## Cu (Fm-3m)
vdW-DF-cx results
mean atomic volume: 11 Å³/atom
experimental value: volume = 11.81 Å³/atom (diffraction)

## 1T-vanadium diselenide
r2SCANh results
mean atomic volume: 22 Å³/atom

## rocksalt manganese(II) oxide
rev-vdW-DF2 results
mean atomic volume: 11 Å³/atom
experimental value: volume = 10.99 Å³/atom (diffraction)

## Sc5Si3 (P63/mcm)
revPBE+D3 results
mean atomic volume: 19 Å³/atom

## rocksalt sodium fluoride
r2SCAN meta-GGA results
mean atomic volume: 12 Å³/atom
experimental value: volume = 12.44 Å³/atom (303 K, diffraction)

## Pd<sub>2</sub>ZrGa (Fm-3m, no. 225)
MACE-MPA-0 (a learned potential that was trained on PBE), at its own relaxed structure and not DFT's results
mean atomic volume: 17 Å³/atom

## galena (lead sulfide) (Fm-3m, no. 225)
MS2 results
mean atomic volume: 26 Å³/atom
experimental value: volume = 26.06 Å³/atom (250 K, diffraction)

## C15 LuFe2 (Fd-3m)
DFT (PBE) results
mean atomic volume: 15 Å³/atom

## MoPt2-type VPt<sub>2</sub> (Immm, no. 71)
r2SCAN-L results
mean atomic volume: 15 Å³/atom
experimental value: volume = 14.39 Å³/atom (diffraction)

## calcite-type gallium borate (R-3c, no. 167)
AM05 results
mean atomic volume: 9 Å³/atom
experimental value: volume = 8.53 Å³/atom (100 K, diffraction)

## Cs<sub>4</sub>Ge(P<sub>2</sub>Se<sub>6</sub>)<sub>2</sub> (Pca2<sub>1</sub>, no. 29)
HSE06 hybrid DFT results
remark: it relaxed far from the starting structure
mean atomic volume: 36 Å³/atom
experimental value: volume = 32.01 Å³/atom (293 K, diffraction)

## LaRhO3 (Pnma)
rev-vdW-DF2 results
mean atomic volume: 13 Å³/atom
experimental value: volume = 12.43 Å³/atom (294 K, diffraction)

## Y<sub>2</sub>Mo<sub>4</sub>O<sub>15</sub> (P2<sub>1</sub>/c, no. 14)
revPBE+D3 results
remark: D3 may have made this false
mean atomic volume: 16 Å³/atom
experimental value: volume = 15.79 Å³/atom (293 K, diffraction)

## α-K<sub>2</sub>Hg<sub>3</sub>Sn<sub>2</sub>S<sub>8</sub>
DFT (PBEsol) results
mean atomic volume: 27 Å³/atom
experimental value: volume = 27.20 Å³/atom (293 K, diffraction)

## Ba<sub>3</sub>Tb<sub>2</sub>P<sub>4</sub>S<sub>16</sub> (Pbcn, no. 60)
MS2 results
mean atomic volume: 25 Å³/atom
experimental value: volume = 24.74 Å³/atom (293 K, diffraction)

## kesterite copper zinc germanium selenide
rev-vdW-DF2 results
mean atomic volume: 22 Å³/atom
experimental value: Cu2ZnGeSe4 (I-42m): volume = 21.73 Å³/atom (diffraction)

## NaB<sub>15</sub> (Imma, no. 74)
revPBE results
mean atomic volume: 8 Å³/atom
experimental value: volume = 7.92 Å³/atom (diffraction)

## ThSi2-type barium digermanide (I4<sub>1</sub>/amd, no. 141)
optB88-vdW results
mean atomic volume: 28 Å³/atom
experimental value: volume = 27.76 Å³/atom (diffraction)

## LaSbS2Br2 (P21/c)
HSE06 hybrid DFT results
mean atomic volume: 30 Å³/atom
experimental value: volume = 28.48 Å³/atom (diffraction)

## CsDyCdSe3 (Cmcm)
rev-vdW-DF2 results
mean atomic volume: 31 Å³/atom
experimental value: volume = 31.00 Å³/atom (153 K, diffraction)

## indium(I) bromide (InBr) (Cmcm, no. 63)
PET-OMATPES (a learned potential that was trained on r2SCAN), at its own relaxed structure and not DFT's results
mean atomic volume: 33 Å³/atom
experimental value: volume = 32.67 Å³/atom (diffraction)

## paramelaconite (Cu<sub>4</sub>O<sub>3</sub>)
vdW-DF-cx results
mean atomic volume: 12 Å³/atom
experimental value: volume = 12.09 Å³/atom (diffraction)

## alpha-Bi<sub>2</sub>O<sub>2</sub>(SeO<sub>3</sub>)
DFT-LDA results
mean atomic volume: 15 Å³/atom
experimental value: volume = 15.91 Å³/atom (293 K, diffraction)

## Ce<sub>15</sub>B<sub>8</sub>N<sub>25</sub> (R-3c, no. 167)
DFT (PBEsol) results
mean atomic volume: 12 Å³/atom
experimental value: volume = 13.38 Å³/atom (diffraction)